Calculations on beta-InGaO3 with PBEsol yield an a-axis length of 12.97 Å, a b-axis lattice constant of 3.227 Å, a cell parameter along the c axis of 6.008 Å, a volumetric mass density of 6.274 g/cm^3, an average nearest-neighbor distance of 1.903 Å and an angle between the a and c axes of the conventional cell of 101.8 degrees.
With PBE0, we obtain for the rock-salt ScN (001) surface in No. 225 (20.3 Å film) an electron affinity χ of 2.89 eV.
With PBE, we obtain for zinc on the cobalt site (ZnCo) in trigonal CoCuGa3 intermetallic in No. 156 (1 in 6) a density of states within about 0.4 eV of the Fermi energy of 0.310 states/eV per atom.
Calculations on monoclinic ordered Hf0.25Ti0.75O2 in No. 12 with PBEsol yield an a-axis length of 9.270 Å, a b-axis lattice constant of 6.033 Å, a cell parameter along the c axis of 4.657 Å, a volumetric mass density of 5.739 g/cm^3, an average nearest-neighbor distance of 1.958 Å and an angle between the a and c axes of the conventional cell of 90.42 degrees.
With LDA, we obtain for Ti2GaAl in Pmmm (remark: doubtful: it includes the strain energy of another functional's geometry) a formation energy of -0.46 eV atom⁻¹.
With PBE, we obtain for hafnium on the scandium site (HfSc) in ScAlO3 perovskite (1 in 8) a computed widest DOS gap near the Fermi level E_F of 4.784 eV and a computed HOMO-LUMO gap of 0.000 eV.
With LDA, we obtain for the (010) face of monoclinic zinc titanium molybdenum oxide (ZnTiMoO6) in No. 8 (5.5 Å film) an ionization potential (IP) of 7.46 eV.
Calculations on HfSSe in P-3m1 with PBE0@PBE yield a computed bandgap of 2.01 eV.
Measurements on Cr2Se3 (R-3) find an ordered moment of 2.6 μB (for Cr, 6.5 K, quoted from the magnetic structure study of Adachi et al.). Calculations on rhombohedral Cr2Se3 in R-3 with PBE yield a density of states within about 0.4 eV of the Fermi energy of 0.277 states/eV per atom, a spin polarization near the Fermi level of 90.15 % and a highest spin moment of any atom of 3.071 μB.
Calculations on Ge substituting for Sn in Ti2CSn MAX phase in P63/mmc (under +1.6% of biaxial strain in the (0001) plane (on the ordered crystal's own axes), 1 in 8) with PBEsol yield an a-axis length of 3.190 Å, a cell parameter along the c axis of 13.40 Å, an average distance from the impurity site to the 12 nearest atoms of 3.031 Å and a per-atom volume change ΔV/V_0 of -0.820 %.
Calculations on the (100) face of tetragonal strontium tin phosphide (SrSnP) in No. 129 (4.3 Å film) with PBEsol yield a work function φ of 3.36 eV.
With PBE, we obtain for cubic rubidium calcium zinc bromide (Rb2CaZnBr6) in No. 225 a bulk modulus K of 23 GPa.
With r²SCAN, we obtain for monoclinic SnGe2Si9 in No. 8 a bulk modulus K of 86 GPa.
Calculations on the (100) face of tetragonal InBi intermetallic in No. 129 (9.8 Å film) with PBEsol yield an average nearest-neighbor distance of 3.114 Å, a vertical distance between the film's topmost and bottommost nuclei of 7.235 Å and a shortest interatomic contact of 3.105 Å.
In experiments on bulk ZnTe (F-43m), the band gap is 2.3 eV (bulk). Calculations on the cubic ZnTe (110) surface (12.7 Å film) with LDA yield a computed minimum direct band gap of 1.690 eV.
With r2SCAN+rVV10, we obtain for a sheet of PbBr2 in P3m1 (4 layers) a cleaving energy of 0.18 J m-2.